* ZnReO3 [R-3]: SevenNet-0 (machine-learned potential) (remark: doubtful: it relaxed to a cell whose proportions differ from the given one's by over 8%) volume 11.1 A^3/atom
* C54 TiSi₂ [Fddd, orthorhombic]: HISS volume 13.7 A^3/atom [experiment: volume 14.14 Å³/atom (diffraction)]
* Pb₆S₅ [C2/m, monoclinic], +1% biaxial strain parallel to (001): PET-OMAD-S (machine-learned potential) lowest optical phonon frequency at Γ (imaginary shown as negative) 26.89 cm^-1
* B₄P₂AsSb [P4̄m2, tetragonal]: r2SCAN directionally averaged hole effective mass (harmonic mean) 0.239 m_0
* BeAg₂GeS₄ [I4̄2m, tetragonal]: PBEsol volume 19.2 A^3/atom
* ordered Mg₀.₅Zn₀.₅Se₀.₂₅Te₀.₇₅ [P4̄m2, tetragonal]: LDA directionally averaged hole effective mass (harmonic mean) 0.307 m_0, VRH shear modulus G 17.16 GPa, VRH-averaged elastic modulus E 46.06 GPa, elastic tensor component C11 79.04 GPa, elastic tensor component C12 24.75 GPa
* MgYZn₄ [P6/mmm, hexagonal]: MACE-MPA-0 (machine-learned potential) E_form -0.31 eV per atom
* cubic BaZrO₃, +2% axial strain in the [001] direction: PBEsol (remark: without LO-TO splitting) highest-frequency Γ mode without LO–TO splitting 512 cm^-1 [experiment: unstrained BaZrO3 (cubic perovskite, Pm-3m): highest zone-centre phonon 516 cm⁻¹ (single crystal, infrared reflectivity with Kramers-Kronig analysis)]
* KLiTlTaSe₄ [I222, orthorhombic]: DD-r²SCANH calculated bandgap 3.35 eV
* TaNb2N3 [Cm]: AM05 density of states within about 0.2 eV of the Fermi energy 0.096 states/eV per atom
* Cu2CdSnTe4 [I-42m], +1.5% uniaxial strain along [100]: PBEsol volume 29.5 A^3/atom
* Cs₂Mg₃Zr₂S₈ [P1̄, triclinic]: r²SCAN+rVV10 calculated Eg (direct) 2.359 eV
* ordered In₀.₇₅Ga₀.₂₅Sb [I4̄2m, tetragonal]: PBEsol compression modulus 45 GPa
* GeSc₂Te₄ [R3̄m, rhombohedral], +0.5% biaxial strain parallel to (0001): LDA (remark: without LO-TO splitting) highest-frequency Γ mode without LO–TO splitting 250 cm^-1
* BaRhAl₂ [R3̄m, rhombohedral]: PBEsol lowest optical phonon frequency at Γ (imaginary shown as negative) 70.07 cm^-1, ab-plane electron-phonon resistivity at 300 K 23.37 μΩ-cm, c-axis ρe-ph at 300 K 130.9 μΩ-cm, electron-phonon coupling parameter 0.726, electron mean free path (EMFP) at 300 K 3.904 nm
* ordered Zr₀.₅Ti₀.₅Fe [P4/mmm, tetragonal]: HSE06 density of states within about 0.2 eV of the Fermi energy 0.160 states/eV per atom
* ordered LaRuGe₀.₅Si₀.₅ [P4mm, tetragonal], at a pressure of 8 GPa: r2SCAN (remark: without LO-TO splitting) highest-frequency Γ mode without LO–TO splitting 366 cm^-1
* Ga₇P₂As₃Sb₂ [R3m, rhombohedral]: r2SCAN (remark: without LO-TO splitting) highest-frequency Γ mode without LO–TO splitting 362 cm^-1
* K₂AcSbSe₄ [P2/m, monoclinic]: PET-OMat-S (machine-learned potential) lowest optical phonon frequency at Γ (imaginary shown as negative) -58.34 cm^-1
* WAlO₄ [Cmmm, orthorhombic]: r2SCAN maximum distance from Al to its first-shell neighbors 1.895 Å
* Ga₃ScO₆ [R3̄, rhombohedral]: HSE06 calculated bandgap 4.41 eV
* ThCr2Si2-type SrCo2Si2 [I4/mmm]: PBEsol lowest optical phonon frequency at Γ (imaginary shown as negative) 162.7 cm^-1
* HfMoC₂ [P6₃/mmc, hexagonal]: r²SCAN+SOC density of states within about 0.2 eV of the Fermi energy 0.031 states/eV per atom
* MgPt₆Pd [Fm3̄m, cubic]: r2SCAN (remark: doubtful) density of states within about 0.2 eV of the Fermi energy 0.959 states/eV per atom